First-principles data

According to MACE-MPA-0 (machine-learned potential), beryllium copper gallium selenide (BeCuGaSe3) [Cc] ((001) plane strained biaxially by -1%) has an average volume per atom of 20.6 Å^3/atom.

At the r²SCAN level, titanium molybdenum selenide (Ti4MoSe8) [C2/m] shows a magnetic moment of 0.14 μB/atom.

According to vdW-DF2, magnesium cadmium mercury telluride (Mg3Cd2HgTe6) [Cm] (ε = +3% along [100], all other strain components zero) has a directionally averaged hole effective mass (harmonic mean) of 0.243 mₑ.

According to HSE06, strontium cobalt oxide (SrCo2O3) [Cmmm] (remark: doubtful) has a computed energy band gap of 1.93 eV.

At the r²SCAN level, MgAg2GeS2Se2 [Fmm2] (remark: doubtful) shows a directionally averaged hole effective mass (harmonic mean) of 0.395 mₑ.

According to r²SCAN, intermetallic LaPd4Ga [Cmmm] has an average volume per atom of 18.2 Å^3/atom.

At the GFN1-xTB (tight binding) level, PbGe8Si3 [P3m1] shows an average volume per atom of 25.1 Å^3/atom.

At the AM05 level, ruthenium silicide (Ru2Si3) [P-3m1] shows a near-Fermi-level density of states (DOS, window half-width ≈ 0.2 eV) of 0.513 states/eV per atom.

At the MACE-MPA-0+D3(BJ) (machine-learned potential) level, teepleite (Na2H4BO4Cl) shows an average volume per atom of 10.4 Å^3/atom. In experiments on it, the volume is 10.64 Å³/atom (diffraction).

According to HSE06+D3, Ne [P63/mmc] (at 1.5 GPa) has a computed direct band gap of 15.08 eV, an elastic stiffness coefficient c13 of 8.10 GPa, an elastic stiffness coefficient c33 of 22.90 GPa, an elastic stiffness coefficient c44 of 4.32 GPa and a Hill-averaged Poisson ratio of 0.361. When Ne (solid, Fm-3m) at ambient pressure is measured, the band gap is 21.4 eV (single crystal).

At the r²SCAN level, ZrCs2I3Cl3 [Fmm2] shows a ΔH_f of -1.96 eV per atom.

According to r²SCAN, intermetallic MnFeSn [Pnma] (remark: doubtful) has a lowest zone-center optical phonon frequency (negative if imaginary) of 69.72 cm^-1.

At the PET-OMAD-S (machine-learned potential) level, ordered Pd2Al1.5Ga1.5 [Pm] (Pm-ordered, unlike-pair fraction 61%) shows a ΔH_f of -0.67 eV per atom.

At the PBEsol level, In2Ga2STe5 [Cm] shows an average volume per atom of 31.2 Å^3/atom.

At the HSE06 level, copper indium aluminum oxide (Cu2InAlO4) [P2/m] ((100) plane strained biaxially by +1%) shows a computed direct band gap of 2.155 eV.

According to r²SCAN, barium strontium titanium oxide (Ba5SrTi4O14) [Amm2] (at 3 gigapascals) (remark: doubtful) has a directionally averaged hole effective mass (harmonic mean) of 1.404 mₑ.